{"compound": "Ag3NbS3Se", "space_group": "R3m", "method": "r²SCAN", "calculated smallest valence-to-conduction band gap at the same k-point [eV]": 2.126}
{"compound": "BiN2F5", "space_group": "Immm", "system": "on the lattice of SbN2F5", "method": "GW (G0W0 from HSE06)", "calculated smallest valence-to-conduction band gap at the same k-point [eV]": 7.559}
{"compound": "hexagonal SrNiO3", "space_group": "P6_3/mmc", "system": "+3% uniaxial strain along [1-100]", "method": "HSE", "calculated smallest valence-to-conduction band gap at the same k-point [eV]": 3.278, "directionally averaged hole effective mass (harmonic mean) [m0]": 2.292, "total energy per atom referenced to zero strain [meV per atom]": 5.051, "uniaxial stress σ (positive in tension) [GPa]": 4.404}
{"compound": "InAl2P2Sb", "space_group": "Imm2", "method": "HSE", "calculated smallest valence-to-conduction band gap at the same k-point [eV]": 1.266}
{"compound": "HfZr2Se6", "space_group": "P-31c", "system": "+2% biaxial strain in the (0001) plane", "method": "HSE06+D3(BJ)", "calculated smallest valence-to-conduction band gap at the same k-point [eV]": 1.739}
{"compound": "KLaHf2O6", "space_group": "Amm2", "method": "HSE06@PBE", "calculated smallest valence-to-conduction band gap at the same k-point [eV]": 5.738}
{"compound": "Li4HF3", "space_group": "Pm-3m", "system": "+1.5% uniaxial strain along [111], other dimensions held", "method": "LDA", "calculated smallest valence-to-conduction band gap at the same k-point [eV]": 6.809}
{"compound": "ZrTiO4", "space_group": "I-4m2", "method": "HSE", "calculated smallest valence-to-conduction band gap at the same k-point [eV]": 4.095, "lab value": "ZrTiO4 (alloy, Pbcn): band gap 3.65 eV (diffuse reflectance at room temperature)"}